Simulation summary

formula  space group  case  experiment  theory  remark  volume per atom [Å3/atom]
Ni2SrTiZn  Amm2, no. 38  +2% biaxial strain parallel to (001)  -  PET-OMat-S (machine-learned potential)  -  19.2
LuO7Si2Y  C2, no. 5  -1.6% uniaxial deformation along [001]  -  DFT-r2SCAN  -  12.8
CdS2Zn  P3m1, no. 156  -1.2% uniaxial deformation along [1-100]  -  DFT-PBEsol  -  21.7
C2LuNi  Amm2, no. 38  -  -  MACE-MPA-0 (machine-learned potential)  -  11.7
matlockite-type BaFI  P4/nmm  -  volume 28.74 Å³/atom (diffraction)  DFT-r2SCAN  -  29.3
GeSi5Sn2  Cm, no. 8  +1.6% uniaxial deformation along [001]  -  DFT-PBE  -  24.6
Co2Ni2GeSi3  Pm  -0.5% biaxial strain in the (001) plane  -  GFN1-xTB (tight binding)  -  12.9
AlPS4  I-4, no. 82  -  AlPS4 (P222): volume 23.99 Å³/atom (diffraction)  PET-OMAD-S (machine-learned potential)  -  22.0
Ni3Pt  C2/m, no. 12  spin polarisation off  -  RPBE  -  12.5
Ni3PdSi4  Pm  -2.4% uniaxial strain along [010]  -  GFN1-xTB (tight binding)  doubtful: it relaxed to a cell whose proportions differ from the given one's by over 8%  14.3
SiTeZn3  Pmmm, no. 47  -  -  DFT (LDA)  -  20.5
BaH2Te2Ti  Pmm2, no. 25  -  -  SevenNet-0 (machine-learned potential)  -  20.6
Cu2NiPbS4  I-4, no. 82  +1.6% uniaxial deformation along [001]  -  SevenNet-0 (machine-learned potential)  -  20.2
AlAsPdTi  Pmn2_1, no. 31  -0.8% uniaxial deformation along [010]  -  DFT-PBE  -  17.0
Cs2AgSbCl6 double perovskite  Fm-3m  -  volume 30.32 Å³/atom (213 K, diffraction)  CHGNet 0.3.0 (machine-learned potential)  -  31.8
CsMn2P2  I4/mmm, no. 139  -  volume 23.87 Å³/atom (diffraction)  DFT-PBE  -  21.6
BiTe  P-3m1  -  volume 33.89 Å³/atom (diffraction)  GFN1-xTB (tight binding)  -  30.9
Fe2GaO4  Imma, no. 74  -2.4% biaxial strain parallel to (001)  -  MACE-MPA-0 (machine-learned potential)  -  11.1
BiNaO2  R-3m, no. 166  -  BiNaO2 (C2/c): volume 15.60 Å³/atom (diffraction)  MACE-MPA-0 (machine-learned potential)  -  15.7
HfZrO4  Pmmn  +2% uniaxial strain along [010]  -  DFT-PBE  -  11.5
As5Hf5O2  C2/m, no. 12  -  -  AM05  -  16.8
AlB3N2P2  P3m1, no. 156  under an applied pressure of 0.5 GPa  -  PBE+D3(BJ)  -  9.7
δ′-NNb  -  under an applied pressure of 20 GPa  NNb (P63/mmc) at ambient pressure: volume 10.55 Å³/atom (diffraction)  PET-OMAD-S (machine-learned potential)  -  9.8
Cd5S3Se2  Cm, no. 8  +1.5% biaxial strain parallel to (001)  -  PET-OMAD-S (machine-learned potential)  -  26.3